First-principles data

HfZnLaAs3 (P21/m, No. 11), +2.4% uniaxial strain parallel to [001] by PET-MAD-S 1.6 (machine-learned potential) -> atomic volume 23.1 Å^3/atom
zircon-type scandium orthovanadate (I41/amd, No. 141), (110) biaxial strain, ε = -1.5% by GGA-PBEsol -> atomic volume 11.5 Å^3/atom [experimental value: unstrained ScVO4 (I41/amd): volume 11.72 Å³/atom (diffraction)]
Au3Sc5 (P4/mmm, No. 123) by GGA-PBEsol -> atomic volume 20.3 Å^3/atom
B1 indium monoarsenide by LAK -> atomic volume 24.2 Å^3/atom [experimental value: InAs (F-43m): volume 27.79 Å³/atom (diffraction)]
platinum, -2.4% uniaxial strain parallel to [001] by EAM (force field) -> atomic volume 15.0 Å^3/atom [experimental value: unstrained Pt (Fm-3m): volume 15.09 Å³/atom (diffraction)]
Al2GaZr (P4/mmm, No. 123) by MACE-MPA-0 (machine-learned potential) -> atomic volume 17.0 Å^3/atom
TiAuAl (P63/mmc), +0.75% biaxial strain in the (10-10) plane by HSE -> atomic volume 16.4 Å^3/atom
OsS2Br12 (C2/m), at 1.5 GPa by r2SCAN+rVV10 -> atomic volume 28.3 Å^3/atom
PtFe2Mn3 (P3m1, No. 156) by MACE-MPA-0 (machine-learned potential) (remark: not the ground state) -> atomic volume 12.4 Å^3/atom
Co5Rh (C2/m, No. 12) by GGA-PBEsol -> atomic volume 11.0 Å^3/atom
ZnSiO3 (R3c) by HSE -> atomic volume 8.4 Å^3/atom [experimental value: ZnSiO3 (C2/c): volume 11.05 Å³/atom (diffraction)]
Pb2RuBiO6 (Fm-3m) by GGA-PBEsol -> atomic volume 14.6 Å^3/atom
RaZn2P2 (P-3m1) by PET-MAD-S 1.6 (machine-learned potential) -> atomic volume 23.1 Å^3/atom
Al4P3Sb (P-4m2) by GGA-PBEsol -> atomic volume 22.4 Å^3/atom
NiLi6 (R-3m) by GGA-PBEsol -> atomic volume 15.7 Å^3/atom
γ-titanium monoaluminide (P4/mmm, No. 123) by rev-vdW-DF2 -> atomic volume 16.0 Å^3/atom